DFT results

Task: estimate the r2SCAN result for BiRu2O6 (P-31m).
Answer: atomic volume 12.8 A^3/atom

Task: estimate the r2SCAN+rVV10 result for FeNi3Te8V4 (Pm, no. 6).
Answer: atomic volume 22.3 A^3/atom

Task: estimate the r2SCAN+rVV10 result for Ag2Nb2S5 (Pnma).
Answer: atomic volume 18.6 A^3/atom

Q: What does r2SCAN give for InWN3 (Pna21)?
A: The atomic volume is 13.0 A^3/atom.

Experiment gives InVO4 (Cmcm) a volume of 13.53 Å³/atom (diffraction).
Q: What does r2SCAN give for indium orthovanadate (InVO4) (P21/c, no. 14)?
A: The atomic volume is 11.3 A^3/atom.

Task: estimate the r2SCAN result for B2CaCo2N (I4/mmm, no. 139).
Answer: atomic volume 10.3 A^3/atom

Task: estimate the r2SCAN result for CoSi2Sn (P-3, no. 147).
Answer: atomic volume 17.4 A^3/atom

Task: estimate the r2SCAN result for AcRhO3 (Pm-3m).
Answer: atomic volume 12.9 A^3/atom

Q: What does r2SCAN+rVV10 give for AlMgSb (P-3m1, no. 164)?
A: The atomic volume is 24.8 A^3/atom.

In experiments on Sb2SeTe2 (R-3m), the volume is 30.32 Å³/atom (302 K, diffraction).
Task: estimate the r2SCAN+D4 result for tetradymite-type Sb2SeTe2 (R-3m, no. 166).
Answer: atomic volume 31.3 A^3/atom

Q: What does r2SCANh give for vanadium dioxide fluoride (VO2F) (P1, no. 1)?
A: The atomic volume is 11.2 A^3/atom.

Task: estimate the r2SCAN+rVV10 result for Pd5As3 (I-43m).
Answer: atomic volume 17.1 A^3/atom

Task: estimate the r2SCAN+rVV10 result for F8SeSi (P-1, no. 2).
Answer: atomic volume 13.3 A^3/atom

Q: What does r2SCAN+rVV10 give for AsGaO5Si (P1, no. 1)?
A: The atomic volume is 12.9 A^3/atom.

Q: What does r2SCAN give for MoN3Y2 (Pm, no. 6)?
A: The atomic volume is 12.9 A^3/atom.

Q: What does r2SCAN give for B2BeTi4 (P21/c, no. 14)?
A: The atomic volume is 12.3 A^3/atom.